DFT results

According to DFT-PBEsol, Ge substituting for Bi in Bi6O8S in R-3 (8.33% Ge) has a calculated max. energy gap near EF of 2.088 eV and a calculated highest occupied to lowest unoccupied eigenvalue gap of 0.000 eV. According to DD-RSH-CAM, a neutral S vacancy (next to 4 Cd) in Cd5ZnS2Te4 in P1 (24-atom cell) has a calculated max. energy gap near EF of 1.879 eV and a calculated highest occupied to lowest unoccupied eigenvalue gap of 1.879 eV. At the DFT-HSE06 level, SrTaNO2 in P4mm, No. 99 shows a calculated max. energy gap near EF of 2.407 eV and a calculated highest occupied to lowest unoccupied eigenvalue gap of 2.407 eV. When SrTaNO2 (I4/mcm) is measured, the band gap is 2.1 eV. According to DD-r²SCANH, a neutral Te vacancy in Cs2PdTe2 in Pbam (30-atom cell) has a calculated max. energy gap near EF of 0.954 eV and a calculated highest occupied to lowest unoccupied eigenvalue gap of 0.954 eV. At the r²SCAN+rVV10+SOC level, rhombohedral perovskite potassium niobate shows a calculated max. energy gap near EF of 2.696 eV and a calculated highest occupied to lowest unoccupied eigenvalue gap of 2.696 eV. At the r²SCAN50 level, a nickel-for-mercury substitution in cinnabar-type mercury selenide in P3221, No. 154 (1 in 12) shows a calculated max. energy gap near EF of 3.341 eV and a calculated highest occupied to lowest unoccupied eigenvalue gap of 3.341 eV. When undoped HgSe (F-43m) is measured, the band gap is 0.0 eV (zero-gap material). According to DFT-PBEsol, Ti substituting for Bi in LaBiAl2O6 in R3 (1 in 4) has a calculated max. energy gap near EF of 2.638 eV and a calculated highest occupied to lowest unoccupied eigenvalue gap of 0.184 eV. At the DFT-HSE06 level, an iron-for-vanadium substitution in alpha-copper(II) orthovanadate (1 in 4) (remark: doubtful: the cells may be in different spin or electronic states, so their differences needn't come from the stated change) shows a calculated max. energy gap near EF of 1.630 eV, a calculated highest occupied to lowest unoccupied eigenvalue gap of 1.630 eV, a M_tot per cell of 1 μB and a largest atomic spin magnetic moment of 2.515 μB. Measurements on undoped Cu3V2O8 (P-1) find a band gap of 2.18 eV (powder, diffuse reflectance). According to optPBE-vdW, a tin-for-copper substitution in chalcopyrite copper aluminum disulfide (1 in 10) (remark: doubtful: the moment doesn't fit the electron count, so bands are partly filled on this k-mesh) has a calculated max. energy gap near EF of 1.496 eV and a calculated highest occupied to lowest unoccupied eigenvalue gap of 0.000 eV. Experimentally, undoped CuAlS2 (chalcopyrite, I-42d) has a band gap of 3.49 eV (300 K, direct, electroreflectance). At the MN15 level, a neutral Mg vacancy (site 4 of 4) in Mg7ZnO8 in P4/mmm (32-atom cell) shows a calculated max. energy gap near EF of 5.513 eV and a calculated highest occupied to lowest unoccupied eigenvalue gap of 0.000 eV. At the DFT-PBEsol level, S substituting for O (4-fold site) in Rb2Li2ThO4 in C2/m (1 in 16) shows a calculated max. energy gap near EF of 3.511 eV and a calculated highest occupied to lowest unoccupied eigenvalue gap of 3.511 eV. According to DFT-HSE06, a germanium-for-indium substitution in BaInSnH in P3m1, No. 156 (1 in 9) has a calculated max. energy gap near EF of 0.232 eV and a calculated highest occupied to lowest unoccupied eigenvalue gap of 0.000 eV. According to DFT-r2SCAN, Zn2Cr3GaSe8 in R-3m, No. 166 (remark: not the ground state) has a calculated max. energy gap near EF of 0.556 eV and a calculated highest occupied to lowest unoccupied eigenvalue gap of 0.556 eV. At the DFT-HSE06 level, SrCaZnPAs in Cmc21, No. 36 shows a calculated max. energy gap near EF of 1.456 eV and a calculated highest occupied to lowest unoccupied eigenvalue gap of 1.456 eV. According to mBJ, SrPtTeO6 in P312, No. 149 has a calculated max. energy gap near EF of 3.407 eV and a calculated highest occupied to lowest unoccupied eigenvalue gap of 3.407 eV. At the N12 level, a nickel-for-iron substitution in ferric titanate (Fe2TiO5) in C2/c, No. 15 (1 in 8) shows a calculated max. energy gap near EF of 0.342 eV and a calculated highest occupied to lowest unoccupied eigenvalue gap of 0.342 eV. Experimentally, undoped Fe2TiO5 (pseudobrookite, Cmcm) has a band gap of 2.3 eV. According to vdW-DF3-opt2, InGaO3 II has a calculated max. energy gap near EF of 1.403 eV and a calculated highest occupied to lowest unoccupied eigenvalue gap of 1.403 eV. Experimentally, InGaO3 (β-Ga2O3 type, C2/m) has a band gap of 3.3 eV (approximate). According to DFT-HSE06, a neutral vacancy on the mercury sublattice in K2HgSnSe4 in I-42m, No. 121 (32-atom cell) has a calculated max. energy gap near EF of 1.524 eV, a calculated highest occupied to lowest unoccupied eigenvalue gap of 0.779 eV, a M_tot per cell of 2 μB and a largest atomic spin magnetic moment of 0.338 μB. When undoped K2HgSnSe4 (tetragonal) is measured, the band gap is 2.01 eV. At the DFT-HSE06 level, a gold-for-sulfur substitution (site 2 of 3) in pentavanadium octasulfide (V5S8) in C2/m, No. 12 (1 in 16) shows a calculated max. energy gap near EF of 0.692 eV, a calculated highest occupied to lowest unoccupied eigenvalue gap of 0.692 eV, a M_tot per cell of 19 μB and a largest atomic spin magnetic moment of 1.983 μB. At the DFT-HSE06 level, a nickel-for-magnesium substitution in wolframite-type magnesium tungstate in P2/c, No. 13 (1 in 8) shows a calculated max. energy gap near EF of 4.706 eV, a calculated highest occupied to lowest unoccupied eigenvalue gap of 4.706 eV, a M_tot per cell of 2 μB and a largest atomic spin magnetic moment of 1.760 μB. Measurements on undoped MgWO4 (wolframite, monoclinic, P2/c) find a band gap of 4.06 eV. At the r²SCAN50 level, a bismuth-for-indium substitution in wolframite indium niobate (1 in 4) shows a calculated max. energy gap near EF of 6.640 eV and a calculated highest occupied to lowest unoccupied eigenvalue gap of 6.640 eV. At the optB86b-vdW level, 6H-Ba4Ta2O9 in P63/m, No. 176 shows a calculated max. energy gap near EF of 4.077 eV and a calculated highest occupied to lowest unoccupied eigenvalue gap of 4.077 eV. According to DFT-HSE06, an antimony-for-magnesium substitution in MgSc2MoO6 in R3, No. 146 (1 in 4) (remark: doubtful) has a calculated max. energy gap near EF of 1.439 eV. According to DFT-HSE06, Si5C3 in I-42m, No. 121 has a calculated max. energy gap near EF of 0.914 eV and a calculated highest occupied to lowest unoccupied eigenvalue gap of 0.914 eV.